At the DFT-PBEsol level, a (110)-oriented surface of tetragonal ordered Sc0.75In0.25N in P4/mmm (9.0-Å-thick slab) shows an ionisation energy of 3.97 eV.

According to DFT-PBE, the (010) surface of GeSiO4 in P21/c (6.6 Å film) has an ionisation energy of 8.46 eV.

According to DFT-r2SCAN, a (100)-oriented surface of tetragonal ordered PbS0.5Se0.5 in P4/nmm (4.3-Å-thick slab) has an ionisation energy of 4.97 eV.

According to DFT-PBE, a (010)-oriented surface of monoclinic Ge3SSeTe in Cm (8.0-Å-thick slab) has an ionisation energy of 4.94 eV.

According to vdW-DF, a (100)-oriented surface of t-zirconium oxide (9.1-Å-thick slab) has an ionisation energy of 5.18 eV.

According to DFT-PBEsol, a (11-20)-oriented surface of rhombohedral Al2AsBi in R3m (8.5-Å-thick slab) has an ionisation energy of 4.74 eV.

According to DFT (LDA), a sheet of rhombohedral Y2GeI2 in R-3m (2 monolayers) has an ionisation energy of 4.73 eV.

According to HSEsol, a neutral Fe vacancy defect in a sheet of iron thiophosphate (cell size N_atoms = 30) has an ionisation energy of 6.26 eV.

According to HSE06@PBE, a sheet of 4H-tin(IV) sulfide (2 monolayers) has an ionisation energy of 7.27 eV. In experiments on SnS2 (P-3m1), the ionisation energy is 6.54 eV.

At the r²SCAN+rVV10 level, a sheet of monoclinic Bi2SbAsSeTe5 in Pm (2 monolayers) (remark: doubtful) shows an ionisation energy of 5.02 eV.

At the PBE+D4 level, a (11-20)-oriented surface of rhombohedral BAlAsBi in R3m (3.9-Å-thick slab) shows an ionisation energy of 4.92 eV.

According to DFT-PBE, a (110)-oriented surface of zircon-type BTaO4 (4.4-Å-thick slab) has an ionisation energy of 8.02 eV.

At the DFT-HSE06 level, a (100)-oriented surface of tetragonal Ga3AsSb2 in I-4m2 (4.2-Å-thick slab) shows an ionisation energy of 5.21 eV.

According to HSE06@PBE, a (110)-oriented surface of tetragonal ordered Hf0.5Zr0.5O2 in I41/a (7.1-Å-thick slab) has an ionisation energy of 7.00 eV.

According to DFT-r2SCAN, a (10-10)-oriented surface of rhombohedral WTeO6 in R-3 (7.3-Å-thick slab) has an ionisation energy of 8.21 eV.

According to DFT (LDA), a (11-20)-oriented surface of trigonal Ca2SbCl in P3m1 (4.6-Å-thick slab) has an ionisation energy of 4.41 eV.

At the r²SCAN+D3(BJ) level, a sheet of BiSbSeTe2 in Pm (2 layers) (remark: doubtful) shows an ionisation energy of 5.57 eV.

At the DFT-HSE06 level, a (001) film of Al2Si2O7 (about 9 Å thick (on the ordered crystal's own axes), with Ga for the outermost Al) shows an ionisation energy of 7.94 eV.

At the DFT-PBEsol level, a (11-20)-oriented surface of rhombohedral yttrium orthocobaltite in R-3c (10.7-Å-thick slab) shows an ionisation energy of 5.19 eV.

According to HSE06@PBE, the (010) surface of Ga3AlAs4 in Cm (6.1 Å film) has an ionisation energy of 5.73 eV.

According to BLYP, a sheet of orthorhombic ordered W0.5Mo0.5Se2 in Pmmn (layer count 1) has an ionisation energy of 4.95 eV.

According to DFT-PBE, the (11-20) surface of Y2CH2 in P-3m1 (7.3 Å film) has an ionisation energy of 2.40 eV.

According to DFT-PBE, a (11-20)-oriented surface of rhombohedral ordered HgSe0.5Te0.5 in R3m (4.5-Å-thick slab) has an ionisation energy of 5.12 eV.

According to rev-vdW-DF2, a sheet of α-germanium(II) sulfide (3 monolayers) has an ionisation energy of 5.09 eV. When GeS (orthorhombic (GeS-type, Pnma)) is measured, the ionisation energy is 5.7 eV (photoemission).